Simulation summary

DFT-PBEsol gives rhombohedral aluminum carbide in R-3m (biaxially strained by +3% in the (0001) plane) a lowest optical phonon at the zone centre (negative if imaginary) of 169.8 cm⁻¹, a mean electronic relative permittivity of 8.388 and a long-wavelength refractive index (mean over directions) of 2.896. When unstrained Al4C3 (hexagonal, R-3m) is measured, the refractive index is 2.7 (at 589 nm).

rev-vdW-DF2 gives α-PbO in P4/nmm a lowest optical phonon at the zone centre (negative if imaginary) of 81.74 cm⁻¹.

PET-OMAD-S+D3(BJ) (machine-learned potential) predicts that Sb2Se2Te in R-3m (biaxially strained by +3% in the (0001) plane) has a lowest optical phonon at the zone centre (negative if imaginary) of 61.49 cm⁻¹.

PET-OMat-S+D3(BJ) (machine-learned potential) predicts that Ga4Te3S in P3m1 (biaxially strained by -3% in the (0001) plane) has a lowest optical phonon at the zone centre (negative if imaginary) of 18.60 cm⁻¹.

PET-OMAD-S (machine-learned potential) predicts that Al2B2N3Sb in Amm2 has a lowest optical phonon at the zone centre (negative if imaginary) of -148.3 cm⁻¹.

DFT (LDA) predicts that rocksalt zirconium nitride (ε_biax = +2% in the (001) plane, all other strains zero) has a lowest optical phonon at the zone centre (negative if imaginary) of 462.0 cm⁻¹.

MACE-MPA-0 (machine-learned potential) predicts that SrBaSb4O12 in P2/m has a lowest optical phonon at the zone centre (negative if imaginary) of 63.63 cm⁻¹.

EDIP (force field) predicts that wurtzite silicon carbide (uniaxial [11-20] strain of -1.5%) has a lowest optical phonon at the zone centre (negative if imaginary) of 305.1 cm⁻¹.

DFT-r2SCAN gives InGaAsSb in P3m1 a lowest optical phonon at the zone centre (negative if imaginary) of 42.35 cm⁻¹.

PET-MAD-S 1.6+D3(BJ) (machine-learned potential) gives Hg2Cd3S3Se2 in R3m a lowest optical phonon at the zone centre (negative if imaginary) of 16.50 cm⁻¹.

SevenNet-0 (machine-learned potential) gives HgCd2SeTe2 in P3m1 a lowest optical phonon at the zone centre (negative if imaginary) of 23.09 cm⁻¹.

PET-OMat-S (machine-learned potential) gives In2Co3Te2 in R-3m a lowest optical phonon at the zone centre (negative if imaginary) of -25.65 cm⁻¹.

DFT-PBEsol gives SnSi2 in Imm2 (same cell size and shape as GeSi2) a lowest optical phonon at the zone centre (negative if imaginary) of 28.88 cm⁻¹.

MACE-MPA-0 (machine-learned potential) gives Cd8NaCsP6 in Pmmm a lowest optical phonon at the zone centre (negative if imaginary) of -69.23 cm⁻¹.

SevenNet-l3i5 (machine-learned potential) predicts that Mg2GeZnO4 in P4mm has a lowest optical phonon at the zone centre (negative if imaginary) of 61.66 cm⁻¹.

MACE-MPA-0+D3(BJ) (machine-learned potential) gives aluminum oxychloride (AlOCl) in Pmmn (uniaxial [100] strain of -1%) a lowest optical phonon at the zone centre (negative if imaginary) of 113.3 cm⁻¹.

DFT-r2SCAN gives AlIn3P4 in P-43m a lowest optical phonon at the zone centre (negative if imaginary) of 70.14 cm⁻¹.

DFT-PBE predicts that Ag2AlBZrO6 in R3m has a lowest optical phonon at the zone centre (negative if imaginary) of -223.4 cm⁻¹.

MACE-MPA-0 (machine-learned potential) gives B1 sodium iodide (uniaxial [111] strain of -4.5%) a lowest optical phonon at the zone centre (negative if imaginary) of 97.65 cm⁻¹.

MACE-MPA-0 (machine-learned potential) predicts that Sn5SeTe4 in I4/mmm has a lowest optical phonon at the zone centre (negative if imaginary) of -67.37 cm⁻¹.

DFT (LDA) gives K2SiF6 in Fm-3m (+1% biaxial strain in the (111) plane, other dimensions held) a lowest optical phonon at the zone centre (negative if imaginary) of 69.27 cm⁻¹, a mean electronic relative permittivity of 2.004, a long-wavelength refractive index (mean over directions) of 1.416 and a birefringence (extraordinary less ordinary index) of 0.000. Experiment gives unstrained K2SiF6 (Fm-3m) a refractive index of 1.34 (at 589 nm).

r2SCAN+D3(BJ) gives InGaAl2N4 in P-42m a lowest optical phonon at the zone centre (negative if imaginary) of 160.1 cm⁻¹, a mean electronic relative permittivity of 5.175 and a long-wavelength refractive index (mean over directions) of 2.275.

DFT-PBEsol gives Pd2CaP2 in I4/mmm (biaxially strained by +2% in the (001) plane) a lowest optical phonon at the zone centre (negative if imaginary) of 90.85 cm⁻¹.

PBE+D3(BJ) gives ZnCl2 in R-3m (at 1.5 GPa) a lowest optical phonon at the zone centre (negative if imaginary) of 129.1 cm⁻¹ and a mean electronic relative permittivity of 3.719.

DFT (LDA) predicts that Al3YO6 in R3 (uniaxial strain ∥ [0001]: -3.6%, transverse dimensions constant) has a lowest optical phonon at the zone centre (negative if imaginary) of 167.0 cm⁻¹.

DFT-PBEsol gives TiHf2O6 in C222 a lowest optical phonon at the zone centre (negative if imaginary) of 12.85 cm⁻¹.

revPBE predicts that InAlN2 in P3m1 has a lowest optical phonon at the zone centre (negative if imaginary) of 143.7 cm⁻¹.

MACE-MPA-0 (machine-learned potential) gives MoTi3Zr3N7 in Cm a lowest optical phonon at the zone centre (negative if imaginary) of 72.61 cm⁻¹.

MACE-MPA-0 (machine-learned potential) predicts that Hf2Ge2TeO in P4mm has a lowest optical phonon at the zone centre (negative if imaginary) of -232.5 cm⁻¹.

SevenNet-0 (machine-learned potential) predicts that CuCrTe2 in P-4m2 has a lowest optical phonon at the zone centre (negative if imaginary) of 50.54 cm⁻¹.

DFT-PBEsol gives beta-tin nitride in P63/m a lowest optical phonon at the zone centre (negative if imaginary) of 28.56 cm⁻¹.

EDIP (force field) predicts that Si in Ia-3 (+3% biaxial strain in the (001) plane, other dimensions held) has a lowest optical phonon at the zone centre (negative if imaginary) of 100.3 cm⁻¹.